First-principles data

[DFT-PBE] cobalt monoaluminide in No. 123, lattice fixed to that of TiAl: magnetization M = 0.39 μB/atom
[DFT-PBEsol] InAlPAs in P3m1, +2.4% biaxial strain in the (0001) plane: cell volume per atom = 25.0 Å³ per atom
[DFT (LDA)] PbFCl-type lanthanum sulfofluoride, (001) in-plane biaxial strain of +3%, no out-of-plane cell relaxation: strain energy Es = 23.85 meV atom⁻¹, direction-averaged in-plane stress σip (positive for tension) = 6.522 GPa
[DFT-PBE] ordered CdSe₀.₅S₀.₅ in No. 8: cell volume per atom = 28.1 Å³ per atom
[DFT-PBEsol] nickeline (nickel monoarsenide), ε_biax = +1% in the (0001) plane: electron-phonon resistivity at 300 K = 18.1 uOhm cm [experiment: unstrained NiAs (P63/mmc): resistivity = 34 μΩ cm (powder, 300 K, four-lead)]
[DFT (LDA)] half-Heusler NiHfSi: me* = 0.59 m_e
[revPBE+D3(BJ)] BaCd in Pm-3m: DOS within ~0.2 eV of EF = 0.726 states/eV per atom, average Fermi velocity = 6.174 10⁵ m/s
[PBE+D4] Zn₂MgO₃ in No. 119: me* = 0.21 m_e